Computed values

Q: What does GGA-PBE give for InNbS4 (R-3m)?
A: The DOS within ~0.2 eV of E<sub>F</sub> is 0.472 states/eV per atom.

Q: What does GGA-PBE give for SnC<sub>6</sub> (No. 191)?
A: The average volume per atom is 17.2 Å^3/atom.

Task: estimate the GGA-PBEsol result for ordered GeS<sub>0.75</sub>Se<sub>0.25</sub> (No. 166).
Answer: formation energy -0.27 eV per atom

Q: What does rSCAN give for a freestanding sheet of CuF<sub>2</sub> (both in-plane lattice constants changed by +1.2%)?
A: The ionization energy is 8.02 eV.

Task: estimate the PET-OMat-S (machine-learned potential) result for BiO2 (P42/mnm) (+2.4% uniaxial strain along [001]).
Answer: average volume per atom 16.0 Å^3/atom
Experiment gives unstrained BiO2 (P21/m) a volume of 23.80 Å³/atom (298 K, diffraction).

Q: What does PET-OMat-S (machine-learned potential) give for PtNi<sub>3</sub>CuAl<sub>3</sub> (No. 99)?
A: The compression modulus is 166 GPa.

Q: What does PBE+D3(BJ) give for InGaZnO4 (R3m) (+0.75% biaxial strain in the (0001) plane)?
A: The effective mass of electrons is 0.18 mₑ.
Experimentally, unstrained InGaZnO4 (R-3m) has an electron mass of 0.2 m_e (Seebeck coefficient against carrier density).

Task: estimate the MACE-MPA-0 (machine-learned potential) result for In2GaAlSb4 (R3m) (remark: without LO-TO splitting).
Answer: ω<sub>max</sub>(Γ) 291 cm⁻¹

Q: What does GGA-PBEsol give for Ti<sub>6</sub>BSi<sub>2</sub> (No. 189) (+1.6% equibiaxial strain in (0001), other strain components zero)?
A: The average nearest-neighbour interatomic distance is 2.504 angstrom, the minimum first-shell coordination distance d<sub>min</sub> of B is 2.312 angstrom and the longest B–neighbour distance in the first coordination sphere is 2.312 angstrom.

Task: estimate the GGA-PBEsol result for PbCdS<sub>2</sub> (No. 156).
Answer: average volume per atom 29.6 Å^3/atom

Task: estimate the vdW-DF2 result for a sheet of CdCl2 (-1% biaxial strain in its plane).
Answer: electron affinity χ 4.80 eV

Task: estimate the PET-OMat-S (machine-learned potential) result for Ni2Cu3Al (Pm) (+1.2% biaxial strain in the (001) plane).
Answer: total energy per atom referenced to zero strain 3.001 meV/atom and mean in-plane normal stress in the tension-positive convention 3.285 GPa

Q: What does GGA-PBE give for AgCuCl<sub>2</sub> (No. 156)?
A: The effective mass of electrons is 0.20 mₑ.

Task: estimate the HSE result for Sc3BiO6 (R3) (+1.5% uniaxial strain along [0001], other dimensions held).
Answer: calculated minimum vertical band gap 4.260 eV

Q: What does r²SCAN give for Mg2PdZn (P4/mmm) (-1% uniaxial strain along [110])?
A: The DOS within ~0.2 eV of E<sub>F</sub> is 0.285 states/eV per atom.

Q: What does GGA-PBE give for LiAgGeS3 (P21)?
A: The average volume per atom is 21.9 Å^3/atom.

Task: estimate the GGA-PBEsol result for MgSiP<sub>2</sub> (No. 33).
Answer: formation energy -0.41 eV per atom

Task: estimate the LDA+U result for NiO (No. 166).
Answer: highest spin magnetic moment among all atomic sites 1.704 Bohr magnetons
In the lab, it shows an ordered moment of 2 μB (rhombohedral, for Ni, neutron diffraction).

Q: What does revPBE give for SrCuOS (Pmmm)?
A: The formation energy is -1.18 eV per atom.

Task: estimate the r²SCAN result for SrPbTi2O6 (I-42m).
Answer: calculated density 6.674 g cm⁻³, average nearest-neighbour interatomic distance 2.111 angstrom, lattice parameter a 5.548 angstrom, unit-cell parameter c 7.866 angstrom and ⟨d<sub>NN</sub>⟩ (Ti site, 6-fold coordination) 1.966 angstrom

Task: estimate the LDA result for Ga<sub>4</sub>P<sub>2</sub>AsSb (No. 111) (remark: without LO-TO splitting).
Answer: ω<sub>max</sub>(Γ) 342 cm⁻¹

Q: What does GGA-PBE give for a freestanding sheet of InSbTe<sub>3</sub> (using the BiSbTe<sub>3</sub> cell parameters)?
A: The workfunction is 5.24 eV.

Q: What does SevenNet-l3i5 (machine-learned potential) give for ordered Ge<sub>0.5</sub>Si<sub>0.5</sub>O<sub>2</sub> (No. 5) ((001) in-plane biaxial strain of +1.6%)?
A: The average volume per atom is 16.8 Å^3/atom.

Q: What does GGA-PBEsol give for cubic LaAlO<sub>3</sub> ((001) in-plane biaxial strain of +1.5%)?
A: The calculated density is 6.474 g cm⁻³, the average nearest-neighbour interatomic distance is 2.049 angstrom, the minimum first-shell coordination distance d<sub>min</sub> of O is 1.868 angstrom, the longest O–neighbour distance in the first coordination sphere is 1.916 angstrom and the relative change in the (001) interplanar spacing is -1.054 %.
Measurements on unstrained LaAlO3 (rhombohedral perovskite, R-3c) find a density of 6.51 g/cm³.